Crystal & Symmetry & System & Functional & Remark & Result & experimental value \\
\hline
cubic strontium titanium oxide & Pm-3m & under uniaxial strain of -0.8% in the [111] direction & PBE+U & without LO-TO splitting & ω_max(Γ) 540 cm⁻¹ & unstrained SrTiO3 (cubic perovskite, Pm-3m): highest zone-centre phonon 546 cm⁻¹ (earlier experimental reports) \\
niobium monophosphide & P-6m2 & - & PET-OMat-S (machine-learned potential) & - & lowest optical phonon frequency at Γ (imaginary shown as negative) 341.1 cm⁻¹ & - \\
cadmium(II) chloride & R-3m & - & PBE+D3(BJ) & - & lattice parameter a 3.858 Å; c lattice constant 17.47 Å; crystal density 4.057 g/cc; mean NN distance 2.655 Å; minimum first-shell distance around Cl 2.655 Å; first-shell Cl bond distance (max.) 2.655 Å & a = 3.854, c = 17.46 Å (hexagonal), density 4.047 g/cm³ (298 K, specific gravity) \\
KO3PdY & Imm2 & - & DFT (r2SCAN) & - & electron effective mass 0.51 m_0 & - \\
CdO2Pb & P4/nmm & - & rev-vdW-DF2 & - & electron effective mass 0.51 m_0 & - \\
zinc telluride & P63mc & - & DFT-PBE & - & average volume per atom 31 Å³ per atom & ZnTe (F-43m): volume 28.22 Å³/atom (diffraction) \\
spinel magnesium gallium oxide & - & under biaxial strain of -3% in the (001) plane & DFT-PBEsol & - & strain-induced change in total energy 13.29 meV atom⁻¹; average in-plane stress (tensile positive) -6.838 GPa & - \\
cobalt sulphate & Cmcm & - & DFT-PBE & - & magnetic moment 0.5 μ_B/atom & - \\
ZrMoN2 & R-3m & - & MACE-MPA-0 (machine-learned potential) & - & bulk modulus 225 GPa & - \\
CHf3N3Zr & Pmm2 & under biaxial strain of -1% in the (001) plane & DFT-PBEsol & - & first-shell Zr bond distance (max.) 2.308 Å; out-of-plane strain normal to (001) 0.637 % & - \\
ordered Sc0.75Ga0.25N & R-3m & - & PET-OMat-S (machine-learned potential) & - & elastic constant C44 80.56 GPa & - \\
K3TaNb2O9 & P4mm & - & DFT (LDA) & - & hole effective mass (harmonic mean over directions) 1.642 m_0 & - \\
Lu3O12Sb5 & I-43m & in the Eu3Sb5O12 lattice & DFT-PBEsol & - & mean NN distance 2.037 Å; mean distance d_avg of the 4 nearest atoms from the Lu site 2.218 Å & - \\
CaGaGeH & P3m1 & under biaxial strain of -1% in the (0001) plane & DFT-PBE & doubtful & electron effective mass 0.22 m_0 & - \\
ordered In0.625Al0.375N & C2/m & under biaxial strain of +1% in the (010) plane & SevenNet-l3i5 (machine-learned potential) & - & strain-induced change in total energy 2.589 meV atom⁻¹; average in-plane stress (tensile positive) 3.620 GPa & - \\
alpha-aluminum trifluoride & R-3c & - & DFT-PBE & - & lowest optical phonon frequency at Γ (imaginary shown as negative) 69.41 cm⁻¹; ε∞ (isotropic average) 1.938; directionally averaged long-wavelength refractive index 1.392; birefringence Δn (ne − no) 0.001 & refractive index 1.38 (average index) \\
Hf2SSe2Te & Cm & under uniaxial strain of +1.2% in the [001] direction & PBE+D3(BJ) & - & first-shell S bond distance (max.) 2.563 Å; average strain perpendicular to the loading direction -0.226 % & - \\
AlB3P4 & P-43m & +4.5% uniaxial strain along [111], other dimensions held & DFT (LDA) & doubtful & strain-induced change in total energy 23.25 meV atom⁻¹ & - \\
BaIrO4Sr & I4mm & under uniaxial strain of -4.5% in the [100] direction & DFT (LDA) & - & density of states within about 0.2 eV of the Fermi energy 0.321 states/eV per atom & - \\
copper indium selenide & P-4m2 & under 1.5 GPa & HSEsol & - & computed smallest direct gap 0.649 eV & CuInSe2 (chalcopyrite, I-42d) at ambient pressure: band gap 1.01 eV (300 K) \\
Al4SbAs2P & P-42m & - & DFT-PBE & - & polycrystalline transverse sound velocity 3.292 km s⁻¹; θD^el 375.4 K & - \\
ordered Sc0.5Ga0.5N & R-3m & - & GW (G0W0@PBE) & - & computed electronic band gap 2.6 eV & - \\
Al4S2SeTe & Fmm2 & - & DFT-PBEsol & doubtful: it relaxed to a cell whose proportions differ from the given one's by over 8% & density of states within about 0.2 eV of the Fermi energy 0.103 states/eV per atom & - \\
MoN2Ti3 & Imm2 & under uniaxial strain of +0.75% in the [010] direction & MS2 & - & density of states within about 0.2 eV of the Fermi energy 0.709 states/eV per atom & - \\
InGaSb2 & P3m1 & +1% biaxial strain in the (0001) plane & WC & - & strain-induced change in total energy 1.859 meV atom⁻¹; average in-plane stress (tensile positive) 0.937 GPa & - \\
InAl3O6 & R-3 & - & DFT-PBE & - & elastic constant C33 357.1 GPa; elastic constant C44 85.51 GPa & - \\
ordered Ta0.75Nb0.25Se2 & - & sheet & DFT (r2SCAN) & - & density of states within about 0.2 eV of the Fermi energy 0.404 states/eV per atom & - \\
BrCsPSc & R3m & - & MACE-MPA-0 (machine-learned potential) & without LO-TO splitting & ω_max(Γ) 265 cm⁻¹ & - \\
Hf2Au3Ga3 & Amm2 & - & RPBE & - & formation energy -0.4 eV/atom & - \\
In3GaAs2Sb2 & Cm & - & SCAN & doubtful: it includes the strain energy of another functional's geometry & formation energy -0.2 eV/atom & - \\
rock salt rubidium fluoride & Fm-3m & under biaxial strain of -1% in the (110) plane & DFT-PBE & - & electron effective mass 0.48 m_0 & - \\
ordered Si0.875Ge0.125 & P-43m & under biaxial strain of +1.2% in the (001) plane & PET-MAD-S 1.6 (machine-learned potential) & - & average volume per atom 21 Å³ per atom & - \\